KBeSb (P63/mmc) / mBJ / direction-averaged hole mass mh (harmonic mean) 0.342 m₀
hexagonal magnesium sulfide (MgS) (P63/mmc), on the lattice of MgSe / TASK / calculated minimum direct band gap 5.161 eV
trigonal niobium tungsten iridium oxide (NbWIrO9) (P3m1) / PBEsol / V/N 13.8 A^3/atom
rhombohedral GeSbSe3 (R-3), -0.5% uniaxial strain along [1-100] / rVV10 (remark: without LO-TO splitting) / ω_max(Γ) 294 cm^-1
monoclinic Al7GaC2O8 (Cm) / PBEsol / arithmetic mean of the Voigt and Reuss shear moduli 64.29 GPa / modulus of elasticity (Hill average) 164.8 GPa / frequency of the highest optical mode at Γ in the computed cell 883.1 cm^-1 / E_mix (ref. Al4CO4 and Ga4CO4, both Cmc21) 1.523 meV per atom / Poisson's ratio νH in the Hill approximation 0.281 / polycrystalline longitudinal elastic wave velocity vl 8.392 km/s
BiTaO4 (P-1) / HSE06 / calculated energy gap 4.25 eV; vs lab value: band gap 2.77 eV (powder, UV-visible diffuse reflectance)
BaCaCd2Ag2 (P-3m1) / HSE06 (remark: without LO-TO splitting) / ω_max(Γ) 160 cm^-1
orthorhombic BaSO4 (Cmcm) / HSE06 / calculated energy gap 7.47 eV
tetragonal potassium indium bromide (K3InBr4) (I4/mmm) / LDA / Debye temperature derived from elastic moduli 165.3 K
3R-NbS2 (R3m), -1% biaxial strain in the (0001) plane / GFN1-xTB (tight binding) (remark: doubtful: it relaxed to a cell whose proportions differ from the given one's by over 8%) / calculated energy gap 0.00 eV; vs lab value: unstrained NbS2 (phase not stated): band gap 0 eV (a metal, no gap)
ScZrTaO6 (P42nm), -2.4% biaxial strain in the (001) plane / PBEsol / V/N 11.7 A^3/atom
SrMg3S4 (P4/mmm) / LDA / V/N 19.6 A^3/atom
tetragonal cesium zinc bismuth arsenide (CsZn4BiAs2) (P4/mmm) / r2SCAN / lattice parameter along the a axis 4.267 Å / lattice parameter c 11.15 Å / ρ_calc 6.157 g cm⁻³ / average distance from each atom to its closest neighbor 2.723 Å / distance from arsenic to the closest atom in its first coordination shell 2.517 Å / maximum distance from As to its first-shell neighbors 2.517 Å
trigonal hafnium zirconium titanium selenide (HfZrTiSe6) (P312) / LDA / DOS near EF (about ±0.2 eV) 0.228 states/eV per atom
orthorhombic La3Y3Zn3AlSn2 (Imm2), on the lattice of La3Y3Zn3AlGa2 / r2SCAN (remark: without LO-TO splitting) / ω_max(Γ) 249 cm^-1
GaAlB2P4 (Pm) / PBE0 / minimum optical phonon frequency ω_min at the Γ point (imaginary modes negative) 95.67 cm^-1
rock-salt GaTe (Fm-3m), +6.75% shear strain between [001] and [110] / PET-MAD-S 1.6 (machine-learned potential) / minimum optical phonon frequency ω_min at the Γ point (imaginary modes negative) 57.90 cm^-1
MnHgS2 (P3m1), on the lattice of CdHgS2 / LDA / DOS near EF (about ±0.4 eV) 0.193 states/eV per atom / spin polarization P close to the Fermi level -41.99 % / largest local spin magnetic moment μ_spin 4.289 μ_B
orthorhombic tin germanide (SnGe3) (Cmcm) / GFN1-xTB (tight binding) / V/N 26.1 A^3/atom
monoclinic RbTaSI4 (C2) / rVV10 / bulk modulus K 17 GPa
MgZn3S4 (P-43m) / HISS+SOC / calculated energy gap 4.10 eV; vs lab value: Zn0.75Mg0.25S (alloy, P63mc): band gap 3.95 eV (film, 300 K, optical transmission)
CaMg2Ag3 (P4/mmm) / HSE06 / DOS near EF (about ±0.2 eV) 0.317 states/eV per atom / arithmetic mean of the Voigt and Reuss shear moduli 21.77 GPa / modulus of elasticity (Hill average) 57.21 GPa / elastic constant C11 64.52 GPa / elastic constant C12 42.21 GPa / elastic constant C13 44.28 GPa
hexagonal yttrium tungsten boride (YWB4) (P6/mmm) / HSE06 / DOS near EF (about ±0.2 eV) 0.210 states/eV per atom
cubic In4AsP3 (Pm-3m), -2% uniaxial strain along [110] / HSE06 / strain energy Es 2.382 meV per atom / uniaxial stress (+ tensile, − compressive) -2.000 GPa
orthorhombic lanthanum tungsten nitride (La2WN4) (Fddd) / PBEsol / minimum optical phonon frequency ω_min at the Γ point (imaginary modes negative) 60.67 cm^-1 / mean clamped-ion dielectric constant 7.257 / orientationally averaged refractive index in the long-wavelength limit 2.694
orthorhombic Ge2SiC (Pmm2), -1.5% biaxial strain in the (001) plane / optPBE-vdW / DOS near EF (about ±0.2 eV) 0.238 states/eV per atom / Fermi-surface average of vF 8.819 10⁵ m/s
Ag2CuSbTe4 (I-42m), +2% uniaxial strain along [100] / LDA / V/N 30.2 A^3/atom
tetragonal cadmium tin selenide (CdSnSe2) (P4/mmm) / BEEF-vdW / formation energy from the elements -0.46 eV/atom
orthorhombic Ru-Ni-Pd-Al compound Ru4NiPdAl4 (Amm2) / PET-OMat-S (machine-learned potential) / formation energy from the elements -0.43 eV/atom
rhombohedral strontium palladium germanide (Sr2Pd3Ge) (R-3m) / r2SCAN / phonon contribution to the basal-plane electrical resistivity at 300 K 30.59 uOhm cm / ρc (phonon-limited, 300 K) 16.91 uOhm cm / electron-phonon coupling constant λ 0.351 / conduction-electron mean free path at 300 K 8.137 nm
monoclinic Nb-Rh compound NbRh (P2/m), at 9 GPa / r2SCAN / minimum optical phonon frequency ω_min at the Γ point (imaginary modes negative) 84.46 cm^-1
tetragonal AgZnAsO4 (I-4), +0.75% biaxial strain in the (001) plane / r2SCAN (remark: without LO-TO splitting) / ω_max(Γ) 829 cm^-1